SrSi2 (P4332): theory against experiment

Bulk modulus. Calculations give 63.17 GPa with GGA-PBEsol, 58.16 GPa with PET-OMAD-S (machine-learned potential), 58.48 GPa with PET-OMat-S (machine-learned potential), 63.3 GPa with r²SCAN, 58.56 GPa with GGA-PBE, 65 GPa with r2SCAN+rVV10 and 60.63 GPa with PET-MAD-S 1.6 (machine-learned potential). Experiment gives 50.3 GPa (SrSi2 type).

Debye temperature. Calculations give 372.8 K with r²SCAN, 347.8 K with PET-OMAD-S (machine-learned potential), 318.1 K with PET-MAD-S 1.6 (machine-learned potential), 344.6 K with PET-OMat-S (machine-learned potential), 349.9 K with GGA-PBE and 354.4 K with GGA-PBEsol. Measurements give 380 K (polycrystal, from elastic constants, quoted from Hashimoto et al.).

Density. Calculations give 3.49 g/cm³ with GGA-PBEsol, 3.41 g/cm³ with r²SCAN, 3.38 g/cm³ with GGA-PBE and 3.44 g/cm³ with r2SCAN+rVV10. In the lab it is 3.35 g/cm³ (cubic), 3.401 g/cm³ (X-ray) and 3.45 g/cm³ (cubic, about 1.5 wt% Ca impurity, X-ray density).

Mean speed of sound. Calculations give 3.56 km/s with r²SCAN. Measurements give 3.62 km/s (polycrystal, average speed of the Debye model).

Volume. Calculations give 23.07 Å³/atom with WC, 22.78 Å³/atom with PET-OMAD-S (machine-learned potential), 23.53 Å³/atom with GGA-PBE, 22.83 Å³/atom with PET-MAD-S 1.6+D3(BJ) (machine-learned potential), 21.85 Å³/atom with PET-OMAD-S+D3(BJ) (machine-learned potential), 23.31 Å³/atom with r²SCAN, 23.1 Å³/atom with r2SCAN+rVV10, 23.81 Å³/atom with rVV10, 22.75 Å³/atom with GGA-PBEsol, 22.13 Å³/atom with LDA, 23.25 Å³/atom with PET-MAD-S 1.6 (machine-learned potential), 23.07 Å³/atom with r2SCAN+D4 and 23.53 Å³/atom with PET-OMat-S (machine-learned potential). Experiment gives 23.26 Å³/atom (diffraction) and 23.04 Å³/atom (diffraction).

Lattice constant a. Calculations give 6.54 Å with r²SCAN, 6.561 Å with GGA-PBE and 6.489 Å with GGA-PBEsol. Experiment gives 6.535 Å (polycrystal, 295 K, powder XRD with NIST Si standard), 6.534 Å (polycrystal, powder X-ray diffraction), 6.515 Å (diffraction) and 6.54 Å (SrSi2 type).